DFT results

1. α-quartz beryllium fluoride (P3₁21, #152): PET-OMAD-S (machine-learned potential) V/N 11.4 A^3/atom; vs measured: volume = 11.21 Å³/atom (100 K, diffraction)
2. ordered In₀.₅Ga₀.₅N (P-4m2, #115), +2% biaxial strain in the (110) plane: DFT-PBE V/N 14.0 A^3/atom
3. Hf4C3N (Pm-3m): PET-OMAD-S (machine-learned potential) V/N 12.0 A^3/atom
4. NaNCO (R3m): DFT-PBEsol V/N 14.3 A^3/atom; vs measured: volume = 13.93 Å³/atom (diffraction)
5. lithium antimonide (Fm-3m, #225): DFT-PBEsol V/N 17.1 A^3/atom; vs measured: volume = 17.64 Å³/atom (diffraction)
6. alane (R-3c, #167), at 5 GPa: revPBE+D3(BJ) V/N 6.9 A^3/atom; vs measured: AlH3 (Pnnm) at ambient pressure: volume = 9.52 Å³/atom (293 K, diffraction)
7. VTiC₂ (P4/mmm, #123): DFT-PBEsol V/N 9.3 A^3/atom
8. CuAu-ordered GaAlN2 (P-4m2), +0.5% biaxial strain in the (001) plane: PET-MAD-S 1.6 (machine-learned potential) V/N 11.0 A^3/atom
9. wurtzite AlN (P63mc), -1% biaxial strain in the (0001) plane: DFT-PBEsol V/N 10.3 A^3/atom; vs measured: unstrained AlN (P63mc): volume = 10.43 Å³/atom (diffraction)
10. B2 RuGa (Pm-3m), at 1.5 GPa: DFT (LDA) V/N 13.0 A^3/atom; vs measured: RuGa (Pm-3m) at ambient pressure: volume = 13.64 Å³/atom (diffraction)
11. fluorite-type strontium chloride (Fm-3m, #225), +2% biaxial strain in the (001) plane: DFT (LDA) V/N 27.2 A^3/atom; vs measured: unstrained SrCl2 (Fm-3m): volume = 28.30 Å³/atom (diffraction)
12. zinc germanium nitride (R-3m, #166), -3.6% biaxial strain in the (0001) plane: DFT-PBEsol V/N 9.0 A^3/atom; vs measured: unstrained ZnGeN2 (Pna21): volume = 11.40 Å³/atom (diffraction)
13. digallium triselenide (C2/m, #12): MACE-MPA-0 (machine-learned potential) V/N 23.8 A^3/atom; vs measured: Ga2Se3 (Cc): volume = 24.56 Å³/atom (diffraction)
14. 2H-silicon carbide (P6₃mc, #186), -2.4% uniaxial strain along [0001]: DFT (LDA) V/N 9.9 A^3/atom; vs measured: unstrained SiC (P63mc): volume = 10.34 Å³/atom (diffraction)
15. zinc-blende GaP (F-43m), +0.75% biaxial strain in the (001) plane: DFT-PBEsol V/N 20.3 A^3/atom; vs measured: unstrained GaP (F-43m): volume = 20.24 Å³/atom (diffraction)
16. anti-CdI2-type silver(I) oxide: DFT-PBEsol V/N 13.7 A^3/atom; vs measured: Ag2O (Pn-3m): volume = 17.50 Å³/atom (diffraction)
17. Al₂OsNi (P4/mmm, #123): PET-OMAD-S (machine-learned potential) V/N 12.6 A^3/atom
18. Ge₅Si (P3m1, #156), +1.5% biaxial strain in the (11-20) plane: DFT-PBEsol V/N 23.0 A^3/atom
19. rock salt titanium mononitride, +1% biaxial strain in the (110) plane: DFT-r2SCAN V/N 9.6 A^3/atom; vs measured: unstrained TiN (Fm-3m): volume = 9.51 Å³/atom (diffraction)
20. alpha-Zr (P63/mmc): PET-OMat-S (machine-learned potential) V/N 23.4 A^3/atom; vs measured: volume = 23.28 Å³/atom (diffraction)
21. ScInN2 (R-3m), +2.4% biaxial strain in the (10-10) plane: MACE-MPA-0 (machine-learned potential) V/N 12.6 A^3/atom
22. hexagonal close-packed elemental silver: revPBE V/N 18.2 A^3/atom; vs measured: volume = 17.81 Å³/atom (diffraction)
23. rock-salt PbSe (Fm-3m): DFT (LDA) V/N 27.4 A^3/atom; vs measured: volume = 28.67 Å³/atom (298 K, diffraction)
24. Lu (P63/mmc): DFT-r2SCAN V/N 29.0 A^3/atom; vs measured: volume = 29.50 Å³/atom (diffraction)